Simulation summary

CaZnO2 (P3121), (10-10) surface, 11.0 Å film
functional: EV93
computed energy gap: 2.2 eV

rhombohedral lead metastannate (No. 148)
functional: HSE12s+SOC
computed energy gap: 4.2 eV
experimental value: PbSnO3 (Fd-3m): band gap = 2.8 eV (powder, UV-vis diffuse reflectance)

cubic cesium hexachlororuthenate (No. 225)
functional: HSE06
computed E_LUMO − E_HOMO: 1.838 eV
maximum site-projected spin moment: 1.459 μB

SrRh2O6 (P-31m), neutral O vacancy, 27-atom cell
functional: AM05
D(E) averaged from about 0.4 eV below to about 0.4 eV above E_F: 0.784 states/eV per atom
DOS spin polarization near E_F: -2.33 %
total spin moment per cell: 2.667 μB
maximum site-projected spin moment: 0.368 μB